First-principles data

When LaIrIn2 [Pbcm] (no spin) is calculated with DFT (r2SCAN), the volume is 23.4 Å^3/atom.
When CaIrSn [Pnma] is calculated with r2SCAN+rVV10, the volume is 21.5 Å^3/atom.
When ZrTi2Sb [Cmcm] is calculated with DFT (r2SCAN), the volume is 20.0 Å^3/atom.
When Sc4Ni2C5 [Pmm2] is calculated with DFT (r2SCAN), the volume is 11.8 Å^3/atom.
When Hg4GeS6 [Cc] is calculated with DFT (r2SCAN), the volume is 24.3 Å^3/atom.
When MgRuSn2 [P42/mnm] is calculated with DFT (r2SCAN), the volume is 21.3 Å^3/atom.
When NiVO4 [C2/m] is calculated with hybrid DFT (HSE06), the volume is 11.1 Å^3/atom.
When KInS2 [P6_3/mmc] is calculated with r2SCAN+rVV10, the volume is 23.6 Å^3/atom. In the lab, KInS2 (C2/c) shows a volume of 27.91 Å³/atom (diffraction).